Simulation summary

Be2TiScSi2 (space group P-3m1), at 4 GPa | DFT (PBEsol) | V/N 13 Å³/atom
rock-salt strontium selenide (space group Fm3̄m), under 1 GPa | optB88-vdW | V/N 30 Å³/atom [measured: SrSe (Fm-3m) at ambient pressure: volume 30.23 Å³/atom (diffraction)]
Zn₃Bi₂S₂Cl₈ (space group C2/m) | PET-MAD-S 1.6 (machine-learned potential) | V/N 24 Å³/atom
ordered Sc₀.₈In₀.₂N (space group Immm) | r2SCAN+rVV10 | V/N 12 Å³/atom
CoNiB₂ (space group Amm2) | DFT (PBEsol) | V/N 8 Å³/atom
BaSrHfNbO₆ (space group F4̄3m) | r2SCAN meta-GGA | V/N 14 Å³/atom
BaCdF₄ (space group R3̄m) | PET-MAD-S 1.6 (machine-learned potential) | V/N 16 Å³/atom
Hf₄CoIr₃Sb₄ (space group P4̄3m), uniaxial [111] strain of -1.5% | r2SCAN meta-GGA | V/N 20 Å³/atom
ordered Sn₀.₂Si₀.₃Ge₀.₅ (space group Imm2) | GFN1-xTB (tight binding) | V/N 25 Å³/atom
Nb₃HfO₈ (space group Imm2) | r2SCAN meta-GGA | V/N 12 Å³/atom
ordered Mg₀.₂₅Hg₀.₇₅Se (space group Pm) | SevenNet-0+D3(BJ) (machine-learned potential) | V/N 29 Å³/atom
manganese aluminum (space group Pm3̄m) | DFT (PBEsol) | V/N 12 Å³/atom
ordered W₀.₇₅Mo₀.₂₅Ge₀.₂₅Si₁.₇₅ (space group I4mm), -1.5% biaxial strain parallel to (110) | DFT (PBE) | V/N 14 Å³/atom
ordered Zr₀.₅Hf₀.₅N (space group Pmmn) | PET-OMat-S (machine-learned potential) | V/N 12 Å³/atom
YLiS₂O₈ (space group Amm2), under 5 GPa | DFT-LDA | V/N 11 Å³/atom
ordered In₀.₇₅Ga₀.₂₅P₀.₇₅Sb₀.₂₅ (space group Pm), uniaxial [010] strain of -1% | DFT-LDA | V/N 25 Å³/atom
La₂FeAlO₆ (space group P4/mmm), under 5 GPa | DFT (PBE) | V/N 11 Å³/atom
ZrNbCl₆ (space group Fm3̄m) | SevenNet-0 (machine-learned potential) | V/N 31 Å³/atom
Ga₅AlSb₆ (space group P3m1) | DFT (PBEsol) | V/N 29 Å³/atom
V₃Pb (space group P6₃/mmc), +0.5% biaxial strain parallel to (0001) | r2SCAN meta-GGA | V/N 16 Å³/atom [measured: unstrained V3Pb (Pm-3n): volume 15.04 Å³/atom (diffraction)]
RbSrLaWO₆ (space group F4̄3m) | DFT (PBE) | V/N 16 Å³/atom
CuCoNi2Al4 (space group Pmmm), -1% uniaxial strain along [010] | DFT (PBEsol) | V/N 12 Å³/atom
MgZnSi2As4 (space group I-4), -3.6% uniaxial strain along [110] | DFT (PBEsol) | V/N 22 Å³/atom
ordered Hf₀.₃₇₅Zr₀.₆₂₅N (space group P6̄m2), uniaxial [0001] strain of +0.75% | r2SCAN meta-GGA | V/N 12 Å³/atom